Calculated properties

According to PET-MAD-S 1.6 (machine-learned potential), Mg2Zn4S5Te in P3 has a second-order elastic constant C44 of 22.09 GPa, a polycrystalline Poisson's ratio ν (Hill average) of 0.322, a longitudinal sound speed in the polycrystalline material of 5.082 km s⁻¹, a transverse elastic wave velocity in the polycrystal of 2.606 km s⁻¹ and a θD from the mean sound velocity of 310.3 K. At the DFT-PBEsol level, ordered Hg₀.₂Mg₀.₈S in I-4m2, no. 119 shows a volume of 23.1 Å³ per atom. According to rVV10, ZrTaSi₂Te₂ in Imma, no. 74 has a K0 of 55 GPa. According to DFT-r2SCAN, YNaSTe in Cmmm, no. 65 has a static relative permittivity of 17.3. According to DFT-r2SCAN, ordered Sn₀.₅Ge₀.₅S₀.₂₅Se₀.₇₅ in R3m, no. 160 (remark: without LO-TO splitting) has an ω_max(Γ) of 241 cm⁻¹. According to HSE03, TaWAl₂ in Pm, no. 6 has a lowest ω_opt(Γ) (< 0 if imaginary) of 133.0 cm⁻¹. According to DFT-r2SCAN, Ge₂BiGaTe₅ in Cm, no. 8 has an E_f of -0.10 eV/atom. According to PBEsol+D3(BJ), Cu₃AsSe₄ in P-43m, no. 215 (at 0.5 GPa) has a volume of 20.2 Å³ per atom. According to DFT-r2SCAN, Al₆N₄PAs in P3m1, no. 156 (lattice parameters set to Ga₆N₄PAs values) has a mean nearest-neighbor separation of 2.014 Å. At the PET-MAD-S 1.6 (machine-learned potential) level, SrTe in P6₃/mmc, no. 194 ([11-20] axis strained uniaxially by +1.2%) shows a volume of 38.1 Å³ per atom. At the DFT-HSE06 level, Ta₄Nb₃ in P6/mmm, no. 191 (biaxially strained by -1.2% in the (0001) plane) (remark: doubtful) shows an energy difference ΔE with respect to the unstrained lattice of 4.879 meV/atom. At the DFT-PBEsol level, ordered La₃P₂Se₀.₅S₀.₅ in C2/m, no. 12 shows a K0 of 79 GPa. At the DFT (LDA) level, ZnPS₃ in C2/m, no. 12 shows an E_f of -0.58 eV/atom. At the SCAN+rVV10 level, SrGeF₆ in Fm-3m, no. 225 shows a volume of 18.4 Å³ per atom. At the DFT-r2SCAN level, HfPdAgAl in F-43m, no. 216 (remark: without LO-TO splitting) shows an ω_max(Γ) of 226 cm⁻¹. Experiment gives unstrained Bi4O7 (P-1) a band gap of 1.82 eV (powder, UV-vis diffuse reflectance). At the evGW0@r2SCAN level, Bi₄O₇ in P-1, no. 2 (biaxially strained by -2% in the (001) plane) shows a calculated E_gap of 2.45 eV. According to DFT-r2SCAN, ordered Ti₀.₅Zr₀.₅Ni in Amm2, no. 38 (lattice parameters set to ScZrNi₂ values) has a density of states within about 0.2 eV of the Fermi energy of 0.881 states/eV per atom, an average electron speed at the Fermi level of 2.606 10⁵ m/s, a direction-averaged Drude plasma frequency of 3.550 eV and a direction-averaged resistivity scaling figure of merit (ρ0λ) of 12.18 10⁻¹⁶ Ω m². According to vdW-DF-cx, ordered TiW₀.₂₅Mo₀.₇₅C in R3m, no. 160 has a density of states within about 0.4 eV of the Fermi energy of 0.735 states/eV per atom. According to r2SCAN+rVV10, HfMo₂Se₂Te₄ in P-6m2, no. 187 has a volume of 26.4 Å³ per atom. According to DFT-r2SCAN, AlGaSTe₂ in Cc, no. 9 has a density of 4.330 g/cm^3, a mean nearest-neighbor separation of 2.385 Å, a cell parameter a of 7.213 Å, a b lattice parameter of 12.04 Å, a cell parameter along the c axis of 7.215 Å and an angle between the a and c axes of the conventional cell of 109.9 degrees. At the DFT-HSE06 level, RbCd₄P₂As in P4/mmm, no. 123 shows a calculated Eg (direct) of 0.903 eV. According to DFT-HSE06, Sr2PbSiCl2 in C2/c has a Hill shear modulus of 10.37 GPa, an isotropic Young's modulus in the Voigt–Reuss–Hill (VRH) scheme of 27.24 GPa, a highest Γ-point phonon frequency of the simulation cell of 323.0 cm⁻¹, a polycrystalline Poisson's ratio ν (Hill average) of 0.313, a longitudinal sound speed in the polycrystalline material of 3.011 km s⁻¹ and a transverse elastic wave velocity in the polycrystal of 1.572 km s⁻¹. According to r2SCAN+D3(BJ), Sr₂LuWO₆ in C2/m, no. 12 has a density of states within about 0.2 eV of the Fermi energy of 0.350 states/eV per atom. At the DFT-HSE06 level, CaAu₂AgZn₂ in P-3m1, no. 164 (biaxially strained by -1% in the (0001) plane) (remark: doubtful) shows an energy difference ΔE with respect to the unstrained lattice of 2.010 meV/atom.